| formula | symmetry | system | theory | calculated bandgap [eV] | measured |
|---|---|---|---|---|---|
| AgBiS | Pnma, No. 62 | - | r²SCANh | 0.59 | - |
| ordered Cd0.25Zn0.75O | P-4m2, No. 115 | +0.5% strain applied along the [001] axis | optB86b-vdW | 0.25 | Cd0.25Zn0.75O (alloy, P63mc): band gap = 2.46 eV (film, near-band-edge luminescence) |
| Sr4CdS5 | I4/mmm | - | r2SCAN | 2.03 | - |
| Pt3Cd2 | C2/m, No. 12 | - | HSE06 | 0.00 | - |
| SnWMoTe6 | Cm, No. 8 | - | optB88-vdW | 0.00 | - |
| ordered GaSb0.75As0.25 | Cm, No. 8 | - | PBEsol | 0.00 | GaSb0.75As0.25 (alloy, F-43m): band gap = 0.68 eV (polycrystal, 300 K, optical) |
| MgCdGe2P4 | I-4 | on the lattice of MgCdSi2P4 | r2SCAN | 1.60 | - |
| ordered Hf0.5Zr0.5O2 | P-4m2, No. 115 | - | HSE06 | 5.97 | - |